Calculated properties

At the PBEsol level, cuprite-type argentous oxide (at 6 GPa) shows a C11 of 114.8 GPa, a C12 of 119.7 GPa and a C44 of -9.19 GPa.
At the PBEsol level, AuCu3-type LaPd3 (under biaxial strain of -1.2% in the (001) plane) shows an intrinsic resistivity at 300 K of 7 μΩ-cm.
At the r2SCAN level, α-germanium monotelluride [R3m, No. 160] (under biaxial strain of -1.2% in the (0001) plane) shows an E_strained − E_unstrained of 2.431 meV/atom and a mean biaxial stress (tension positive) of -1.142 GPa.
According to PBE, In2AlPSb2 [I-4m2] has an atomic volume of 31 Å³/atom.
According to PBEsol, Zn2SO [P-4m2, No. 115] has an atomic volume of 15 Å³/atom.
At the PET-MAD-S 1.6 (machine-learned potential) level, TaSiC2 [P3m1, No. 156] shows an atomic volume of 12 Å³/atom.
According to PET-MAD-S 1.6 (machine-learned potential), the cadmium magnesium sulfide CdMgS2 [R3m, No. 160] has a formation enthalpy of -1.3 eV per atom.
At the PBEsol level, the beryllium tin sulfide BeSnS2 [P3m1, No. 156] (remark: without LO-TO splitting) shows a highest optical phonon frequency at Γ of 591 cm^-1.
According to PBE+D3(BJ), antifluorite Li2S [Fm-3m] (remark: without LO-TO splitting) has a highest optical phonon frequency at Γ of 421 cm^-1. In the lab, it shows a highest zone-centre phonon of 373 cm⁻¹ (powder, Raman spectroscopy).
According to PBE+SOC, B2 ZrRu [Pm-3m, No. 221] has a mean density of states in a window of roughly ±0.2 eV centred on E_F of 0.311 states/eV per atom and an average v_F of 6.968 10⁵ m/s.
According to r2SCAN, zinc-blende CuCl [F-43m] has a hole effective mass (harmonic mean over directions) of 1.011 m₀. When it is measured, the hole mass is 2.01 m_e (from emission band temperature shift, exciton-electron collision emission).
According to PBEsol, the lanthanum copper sulfide LaCuS2 [R-3m, No. 166] (remark: without LO-TO splitting) has a highest optical phonon frequency at Γ of 423 cm^-1.
At the PET-OMAD-S (machine-learned potential) level, the aluminum gallium nitride AlGaN2 [R-3m, No. 166] shows a C44 of 128.9 GPa, a Poisson's ratio from the Hill-averaged bulk and shear moduli of 0.239, a longitudinal wave speed c_L in a polycrystal of 8.923 km s⁻¹, a speed of sound (shear waves, polycrystal) of 5.227 km s⁻¹ and a θ_D^el of 834.0 K.
According to PBEsol, rock-salt HfN [Fm-3m] (at 10 GPa) has an a of 4.453 angstrom, a ρ of 14.48 g/cc, an average distance from each atom to its closest neighbor of 2.226 angstrom, a minimum first-shell distance around N of 2.226 angstrom, a largest N–ligand distance in the first coordination shell of 2.226 angstrom and a ΔV/V_0 of -3.226 %. Experimentally, HfN (Fm-3m) at ambient pressure has a = 4.527 Å (powder X-ray diffraction) and a density of 13.8 g/cm³.
At the r2SCAN0 level, Cs3RbBr4 [Pm-3m] (remark: doubtful: it includes the strain energy of another functional's geometry) shows a RbBr–CsBr mixing energy (Fm-3m endmembers as reference) of 8.810 meV/atom.
According to PBEsol, CsCl-type SbIn has a mean density of states in a window of roughly ±0.2 eV centred on E_F of 0.582 states/eV per atom and an average v_F of 11.27 10⁵ m/s.
At the PBEsol level, Ga2NP [P3m1, No. 156] (at the lattice parameters of Al2NP) shows a calculated VBM–CBM gap of 0.0 eV.
At the PBEsol level, hcp scandium [P63/mmc, No. 194] shows a K_0 of 57 GPa. Experiment gives Sc (P63/mmc) a bulk modulus of 56.7 GPa (α, hcp, 300 K).
According to PBEsol, rock salt cesium fluoride (at 1 GPa) has an a of 5.888 angstrom, a ρ of 4.943 g/cc, an average distance from each atom to its closest neighbor of 2.944 angstrom, a minimum first-shell distance around F of 2.944 angstrom, a largest F–ligand distance in the first coordination shell of 2.944 angstrom and a ΔV/V_0 of -3.450 %. When CsF (Fm-3m) at ambient pressure is measured, the density is 4.64 g/cm³ (single crystal). When CsF (cF8, Fm-3m) at ambient pressure is measured, a = 6.01 Å.
At the PBE level, L12 Ni3Ge [Pm-3m, No. 221] (at 4 GPa) shows a calculated VBM–CBM gap of 0.0 eV.
At the GW (G₀W₀@PBE) level, B3 beryllium telluride shows a calculated smallest valence-to-conduction band gap at the same k-point of 4.623 eV. Experiment gives BeTe (F-43m) a smallest direct gap of 4.1 eV (zinc blende, 300 K, optical reflection).
At the WC level, cubic barium fluoride (under biaxial strain of -2% in the (111) plane) shows a calculated VBM–CBM gap of 6.9 eV. Experimentally, unstrained BaF2 (Fm-3m) has a band gap of 10.5 eV.
According to PBEsol, the barium lead arsenide BaPb2As2 [P-3m1, No. 164] (at the lattice parameters of BaCd2As2) has a mean density of states in a window of roughly ±0.2 eV centred on E_F of 0.235 states/eV per atom.
According to PBEsol, BeCdSSe [P3m1, No. 156] (under biaxial strain of -1.2% in the (0001) plane) has a minimum optical phonon frequency ω_min at the Γ point (imaginary modes negative) of 71.71 cm^-1, a mean κ_lat (T = 300 K) of 4.491 W m⁻¹ K⁻¹, a 300 K lattice thermal conductivity (LTC) transverse to the c axis of 4.831 W m⁻¹ K⁻¹ and a Tr(κ_L)/3 at 300 K with zero isotopic mass variance of 4.546 W m⁻¹ K⁻¹.